{"compound": "tetragonal LaRu2As2", "space_group": "I4/mmm", "method": "r²SCAN+SOC", "density of states within about 0.2 eV of the Fermi energy [states/eV per atom]": 0.487}
{"compound": "orthorhombic Ga3AlN2As2", "space_group": "Fmm2", "method": "LDA", "density of states within about 0.2 eV of the Fermi energy [states/eV per atom]": 0.165}
{"compound": "hexagonal TiZrSnC", "space_group": "P-6m2", "method": "r²SCAN", "density of states within about 0.2 eV of the Fermi energy [states/eV per atom]": 0.422}
{"compound": "orthorhombic HfSeH2", "space_group": "Pmn2_1", "method": "LDA (VWN)", "density of states within about 0.2 eV of the Fermi energy [states/eV per atom]": 0.008}
{"compound": "hexagonal TaAl2", "space_group": "P6/mmm", "system": "fixed ZrAl2 cell", "method": "LDA+SOC", "density of states within about 0.2 eV of the Fermi energy [states/eV per atom]": 0.950}
{"compound": "orthorhombic TaTiSi4", "space_group": "Amm2", "system": "fixed ZrTiSi4 cell", "method": "LAK", "density of states within about 0.2 eV of the Fermi energy [states/eV per atom]": 0.462}
{"compound": "tetragonal MoCu3", "space_group": "P4/mmm", "system": "fixed TaCu3 cell", "method": "HSE06", "density of states within about 0.2 eV of the Fermi energy [states/eV per atom]": 0.478, "mean Fermi speed [10⁵ m/s]": 5.190}
{"compound": "HfMoN", "space_group": "P4/nmm", "method": "WC", "density of states within about 0.2 eV of the Fermi energy [states/eV per atom]": 0.400}
{"compound": "trigonal LaPt2CuSi2", "space_group": "P-3m1", "method": "r²SCAN", "density of states within about 0.2 eV of the Fermi energy [states/eV per atom]": 0.483, "ħω_p (directional average) [eV]": 5.548, "intraband plasma energy for polarisation parallel to the basal plane [eV]": 6.348, "intraband plasma frequency ω_p (E ∥ c) [eV]": 3.426, "product of resistivity and electron mean free path, averaged over directions [10⁻¹⁶ Ω m²]": 11.23, "basal-plane resistivity scaling figure of merit (ρ_0λ) [10⁻¹⁶ Ω m²]": 9.159}
{"compound": "HfPdZn2", "space_group": "F-43m", "method": "rSCAN", "density of states within about 0.2 eV of the Fermi energy [states/eV per atom]": 0.382, "mean Fermi speed [10⁵ m/s]": 5.111}
{"compound": "orthorhombic Co4CuAgAl2", "space_group": "Cmmm", "method": "GGA-PBEsol", "density of states within about 0.2 eV of the Fermi energy [states/eV per atom]": 1.303, "electron spin polarization in an energy window around E_F [%]": -73.61, "maximum local spin moment [μ_B]": 1.065}
{"compound": "tetragonal LaRhPb3", "space_group": "I4mm", "method": "GGA-PBEsol", "density of states within about 0.2 eV of the Fermi energy [states/eV per atom]": 0.389, "Hill shear modulus [GPa]": 9.68, "E_Hill [GPa]": 27.76, "elastic stiffness constant C11 [GPa]": 112.7, "elastic stiffness constant C12 [GPa]": 41.57, "elastic stiffness constant C13 [GPa]": 56.71}
{"compound": "cubic MgTaIr2", "space_group": "Fm-3m", "method": "WC", "density of states within about 0.2 eV of the Fermi energy [states/eV per atom]": 0.917, "mean Fermi speed [10⁵ m/s]": 3.173}
{"compound": "NiSi2", "space_group": "Fm-3m", "system": "+6.75% shear strain between [110] and [001]", "method": "LDA", "density of states within about 0.2 eV of the Fermi energy [states/eV per atom]": 0.315, "mean Fermi speed [10⁵ m/s]": 6.326, "elastic strain energy [meV/atom]": 14.92, "σ_shear [GPa]": 5.386}
{"compound": "Ti2NAs", "space_group": "P63/mmc", "system": "on the lattice of Ti2NP", "method": "HSE06", "density of states within about 0.2 eV of the Fermi energy [states/eV per atom]": 0.253}
{"compound": "full-Heusler Co2FeAl", "method": "LDA", "density of states within about 0.2 eV of the Fermi energy [states/eV per atom]": 0.482, "mean Fermi speed [10⁵ m/s]": 3.908, "electron spin polarization in an energy window around E_F [%]": -6.86, "maximum local spin moment [μ_B]": 2.543, "measured": "CoFe0.5Al0.5 (Pm-3m): ordered moment = 2.68 μB (film, 10 nm, for Fe, 300 K, XMCD sum rules)"}
{"compound": "tetragonal YZnNiPb2", "space_group": "I-4m2", "method": "LDA", "density of states within about 0.2 eV of the Fermi energy [states/eV per atom]": 0.311}
{"compound": "Ni5SiAs", "space_group": "P4/mmm", "system": "+1% uniaxial strain along [001], other dimensions held", "method": "GGA-PBEsol", "density of states within about 0.2 eV of the Fermi energy [states/eV per atom]": 0.549, "elastic strain energy [meV/atom]": 0.850, "σ_uniaxial (tensile > 0) [GPa]": 2.390}
{"compound": "orthorhombic MgCdZn", "space_group": "Imma", "method": "GGA-PBEsol", "density of states within about 0.2 eV of the Fermi energy [states/eV per atom]": 0.272, "ħω_p (directional average) [eV]": 6.444, "product of resistivity and electron mean free path, averaged over directions [10⁻¹⁶ Ω m²]": 13.72}
{"compound": "ThCr2Si2-type SrCo2Si2", "space_group": "I4/mmm", "system": "-1% biaxial strain in the (001) plane", "method": "r²SCAN+rVV10", "density of states within about 0.2 eV of the Fermi energy [states/eV per atom]": 0.312, "elastic strain energy [meV/atom]": 2.343, "direction-averaged in-plane stress σ_ip (positive for tension) [GPa]": -2.216}
{"compound": "tetragonal Hf4CoSi", "space_group": "I422", "method": "GAM", "density of states within about 0.2 eV of the Fermi energy [states/eV per atom]": 1.036}
{"compound": "cubic PtLiAgSb", "space_group": "F-43m", "method": "LAK", "density of states within about 0.2 eV of the Fermi energy [states/eV per atom]": 0.289, "mean Fermi speed [10⁵ m/s]": 8.599}
{"compound": "trigonal Nb2Fe", "space_group": "P-3m1", "method": "LDA", "density of states within about 0.2 eV of the Fermi energy [states/eV per atom]": 0.812}
{"compound": "rhombohedral Hf3S", "space_group": "R-3c", "system": "fixed Ti3S cell", "method": "GGA-PBEsol", "density of states within about 0.2 eV of the Fermi energy [states/eV per atom]": 0.486}